{"formula": "B1 sodium fluoride", "xc": "LDA", "volume [Å³/atom]": 11.4, "experiment": "volume = 12.49 Å³/atom (341 K, diffraction)"}
{"formula": "CaPbHf2O6", "sg": "P4/mmm, #123", "xc": "MACE-MPA-0 (machine-learned potential)", "volume [Å³/atom]": 14.1}
{"formula": "kesterite Ag2ZnSiSe4", "case": "under uniaxial strain of +2% in the [100] direction", "xc": "PBE", "volume [Å³/atom]": 25.0}
{"formula": "ScB7N8", "sg": "Imm2, #44", "xc": "rev-vdW-DF2", "volume [Å³/atom]": 9.6}
{"formula": "GaB5N4P2", "sg": "Amm2, #38", "case": "at a pressure of 0.5 GPa", "xc": "PBE+D3(BJ)", "volume [Å³/atom]": 11.8}
{"formula": "tetragonal germanium dioxide", "case": "biaxially strained by +2% in the (001) plane", "xc": "CHGNet 0.3.0 (machine-learned potential)", "volume [Å³/atom]": 10.0, "experiment": "unstrained GeO2 (P42/mnm): volume = 9.22 Å³/atom (diffraction)"}
{"formula": "ZnSiO3 (zinc metasilicate)", "sg": "Ibam, #72", "case": "under uniaxial strain of -1% in the [010] direction", "xc": "PBEsol", "volume [Å³/atom]": 14.0, "experiment": "unstrained ZnSiO3 (C2/c): volume = 11.05 Å³/atom (diffraction)"}
{"formula": "rock-salt silver bromide", "sg": "Fm-3m, #225", "case": "initial structure: rock salt", "xc": "vdW-DF-C09", "volume [Å³/atom]": 22.9, "experiment": "volume = 24.07 Å³/atom (diffraction)"}
{"formula": "Ta6NbC7", "sg": "Immm", "case": "+0.5% biaxial strain in the (001) plane", "xc": "MACE-MPA-0 (machine-learned potential)", "volume [Å³/atom]": 11.3}
{"formula": "Mg4H7F", "sg": "Amm2, #38", "case": "under uniaxial strain of -1% in the [010] direction", "xc": "PBEsol", "volume [Å³/atom]": 10.1}
{"formula": "YB6 (yttrium hexaboride)", "sg": "Pm-3m, #221", "xc": "PBEsol", "volume [Å³/atom]": 9.7}
{"formula": "alpha-silicon nitride", "case": "biaxially strained by -0.5% in the (0001) plane", "xc": "PBE", "volume [Å³/atom]": 10.6, "experiment": "unstrained Si3N4 (P31c): volume = 10.49 Å³/atom (diffraction)"}
{"formula": "TaZrTe4", "sg": "P2/m", "xc": "r2SCAN+rVV10", "volume [Å³/atom]": 28.8}
{"formula": "ZrSiC2", "sg": "P63mc, #186", "xc": "PBEsol", "volume [Å³/atom]": 13.2}
{"formula": "HfSi5Ge6", "sg": "C2", "xc": "SevenNet-l3i5 (machine-learned potential)", "volume [Å³/atom]": 22.7}
{"formula": "cubic titanium trifluoride", "xc": "PBEsol", "volume [Å³/atom]": 14.9, "experiment": "TiF3 (R-3c): volume = 14.53 Å³/atom (diffraction)"}
{"formula": "Sc3GaO6", "sg": "R3, #146", "case": "under uniaxial strain of +1.2% in the [1-100] direction", "xc": "LDA", "volume [Å³/atom]": 10.8}
{"formula": "lithium formate monohydrate (LiCH3O3)", "case": "biaxially strained by -0.5% in the (001) plane", "xc": "MACE-MPA-0+D3(BJ) (machine-learned potential)", "volume [Å³/atom]": 9.9}
{"formula": "Ti2PtPdSi4", "sg": "Pm", "case": "+2% uniaxial strain along [010]", "xc": "PBE", "volume [Å³/atom]": 15.0}
{"formula": "AuIn2Bi2", "sg": "I4mm", "xc": "LDA", "volume [Å³/atom]": 25.1}
{"formula": "PdNi3", "sg": "Cmmm", "case": "-3.6% biaxial strain in the (100) plane", "xc": "MACE-MPA-0 (machine-learned potential)", "volume [Å³/atom]": 11.7}
{"formula": "ordered HgSe0.25Te0.75", "sg": "R-3m, #166", "xc": "PBEsol", "volume [Å³/atom]": 26.0}
{"formula": "Sn2CSi5", "sg": "Cmm2, #35", "xc": "PBE", "volume [Å³/atom]": 20.8}
{"formula": "HfSn3S8", "sg": "C2/m, #12", "case": "biaxially strained by +0.5% in the (100) plane", "xc": "PBE+D3(BJ)", "volume [Å³/atom]": 22.6}
{"formula": "CaZnO2", "sg": "P3m1", "case": "+2% biaxial strain in the (0001) plane", "xc": "PET-OMat-S (machine-learned potential)", "volume [Å³/atom]": 12.3}
{"formula": "InGaP2", "sg": "P3m1", "case": "-0.8% biaxial strain in the (0001) plane", "xc": "PW91", "volume [Å³/atom]": 23.7}
{"formula": "HfTaS2Se2", "sg": "Pm, #6", "case": "biaxially strained by +1.5% in the (100) plane", "xc": "PBE+D3(BJ)", "volume [Å³/atom]": 21.6}
{"formula": "Ti3V2N5", "sg": "R-3m, #166", "case": "at a pressure of 15 GPa", "xc": "PET-MAD-S 1.6 (machine-learned potential)", "volume [Å³/atom]": 8.7}
{"formula": "ordered ScTe0.5Se0.5", "sg": "P3m1, #156", "xc": "r2SCAN+D3(BJ)", "volume [Å³/atom]": 24.6}
{"formula": "ordered Cd0.5Zn0.5Se", "sg": "R3m, #160", "xc": "Stillinger-Weber (force field)", "volume [Å³/atom]": 25.1}
{"formula": "α-W2C", "sg": "P-3m1", "xc": "PBEsol", "volume [Å³/atom]": 12.4}
{"formula": "CoGa", "sg": "R-3m, #166", "xc": "PET-OMat-S (machine-learned potential)", "volume [Å³/atom]": 12.7, "experiment": "CoGa (Pm-3m): volume = 11.92 Å³/atom (diffraction)"}